{"compound": "Ag2Cu2Al", "space_group": "Immm", "method": "EAM (force field)", "remark": "without LO-TO splitting", "highest optical phonon frequency at Γ [cm^-1]": 264}
{"compound": "BaPbHf2O6", "space_group": "P4/mmm", "system": "-4.5% biaxial strain in the (001) plane, other dimensions held", "method": "DFT (PBEsol)", "remark": "without LO-TO splitting", "highest optical phonon frequency at Γ [cm^-1]": 778}
{"compound": "4H-carborundum", "system": "at 5 GPa", "method": "PET-MAD-S 1.6 (machine-learned potential)", "remark": "without LO-TO splitting", "highest optical phonon frequency at Γ [cm^-1]": 928, "observed": "SiC (3-layer polytype, F-43m) at ambient pressure: highest zone-centre phonon = 795 cm⁻¹ (Raman)"}
{"compound": "WS2", "system": "sheet", "method": "DFT (PBE)", "remark": "without LO-TO splitting", "highest optical phonon frequency at Γ [cm^-1]": 426}
{"compound": "Mn3CdZn2", "space_group": "Cmmm", "method": "MACE-MPA-0 (machine-learned potential)", "remark": "without LO-TO splitting", "highest optical phonon frequency at Γ [cm^-1]": 223}
{"compound": "Sr2SbNbO6", "space_group": "Amm2", "method": "MACE-MPA-0 (machine-learned potential)", "remark": "without LO-TO splitting", "highest optical phonon frequency at Γ [cm^-1]": 761}
{"compound": "ordered SnSe1.5S0.5", "space_group": "R-3m", "method": "MACE-MPA-0 (machine-learned potential)", "remark": "without LO-TO splitting", "highest optical phonon frequency at Γ [cm^-1]": 260}
{"compound": "LiAuTe", "space_group": "Fddd", "method": "PET-OMAD-S (machine-learned potential)", "remark": "without LO-TO splitting", "highest optical phonon frequency at Γ [cm^-1]": 315}
{"compound": "ScCu2GaO4", "space_group": "P-3m1", "method": "DFT (PBEsol)", "remark": "without LO-TO splitting", "highest optical phonon frequency at Γ [cm^-1]": 744}
{"compound": "NiCuAl2", "space_group": "P4/mmm", "method": "SevenNet-0 (machine-learned potential)", "remark": "doubtful: it relaxed to a cell whose proportions differ from the given one's by over 8%; without LO-TO splitting", "highest optical phonon frequency at Γ [cm^-1]": 304}
{"compound": "Na3ZnCl5", "space_group": "I4/mcm", "method": "PET-OMat-S (machine-learned potential)", "remark": "without LO-TO splitting", "highest optical phonon frequency at Γ [cm^-1]": 310}
{"compound": "MnPtNi2", "space_group": "Pmmm", "method": "SevenNet-l3i5 (machine-learned potential)", "remark": "not the ground state; without LO-TO splitting", "highest optical phonon frequency at Γ [cm^-1]": 246}
{"compound": "Y5InN6", "space_group": "P2/m", "method": "DFT (PBEsol)", "remark": "without LO-TO splitting", "highest optical phonon frequency at Γ [cm^-1]": 565}
{"compound": "Al5Ga2N7", "space_group": "R3m", "method": "PET-OMat-S (machine-learned potential)", "remark": "without LO-TO splitting", "highest optical phonon frequency at Γ [cm^-1]": 800}
{"compound": "Cd2SeTe", "space_group": "P3m1", "system": "-1.5% biaxial strain in the (0001) plane", "method": "PET-MAD-S 1.6 (machine-learned potential)", "remark": "without LO-TO splitting", "highest optical phonon frequency at Γ [cm^-1]": 173}
{"compound": "Si (elemental silicon)", "space_group": "C2/m", "system": "+1.6% biaxial strain in the (001) plane, other dimensions held", "method": "DFT (PBEsol)", "remark": "without LO-TO splitting", "highest optical phonon frequency at Γ [cm^-1]": 519, "observed": "unstrained Si (diamond cubic, Fd-3m): highest zone-centre phonon = 520 cm⁻¹ (single crystal, micro-Raman)"}
{"compound": "Fe3Ag2Co3Ga2", "space_group": "P4mm", "method": "MACE-MPA-0 (machine-learned potential)", "remark": "without LO-TO splitting", "highest optical phonon frequency at Γ [cm^-1]": 236}
{"compound": "hcp elemental magnesium", "method": "r2SCAN meta-GGA", "remark": "without LO-TO splitting", "highest optical phonon frequency at Γ [cm^-1]": 265, "observed": "highest zone-centre phonon = 7.23 THz (hcp, 290 K, Γ3+ mode, from force-constant fit to measured phonon data)"}
{"compound": "HfWTi2Si4", "space_group": "Pm", "method": "PET-MAD-S 1.6 (machine-learned potential)", "remark": "without LO-TO splitting", "highest optical phonon frequency at Γ [cm^-1]": 467}
{"compound": "KAg2BN2", "space_group": "I4/mmm", "method": "PET-OMat-S (machine-learned potential)", "remark": "without LO-TO splitting", "highest optical phonon frequency at Γ [cm^-1]": 1617}
{"compound": "cuprite red copper oxide", "method": "PET-MAD-S 1.6 (machine-learned potential)", "remark": "without LO-TO splitting", "highest optical phonon frequency at Γ [cm^-1]": 660, "observed": "highest zone-centre phonon = 605 cm⁻¹ (cuprite, single crystal, infrared reflectance with Kramers-Kronig transformation)"}
{"compound": "ordered MgS0.5Se0.5", "space_group": "P3m1", "method": "PET-OMAD-S (machine-learned potential)", "remark": "without LO-TO splitting", "highest optical phonon frequency at Γ [cm^-1]": 324}
{"compound": "B2 CoFe", "space_group": "Pm-3m", "system": "-2% uniaxial strain along [110]", "method": "DFT (PBE)", "remark": "without LO-TO splitting", "highest optical phonon frequency at Γ [cm^-1]": 251}
{"compound": "InLiO", "space_group": "P4/mmm", "system": "-2.25% biaxial strain in the (001) plane", "method": "DFT (PBEsol)", "remark": "without LO-TO splitting", "highest optical phonon frequency at Γ [cm^-1]": 376}